Compound; Space group; Case; Theory; Computed direct band gap [eV]; measured
beta-Si3N4; P6_3/m, #176; starting from the P63 structure; HSE; 5.928; Si3N4 (cubic spinel, Fd-3m): band gap = 4.8 eV (powder, soft X-ray absorption and emission spectroscopy)
W2Mo2S7Se; Pm, #6; (001) in-plane biaxial strain of -0.5%; rev-vdW-DF2; 1.404; -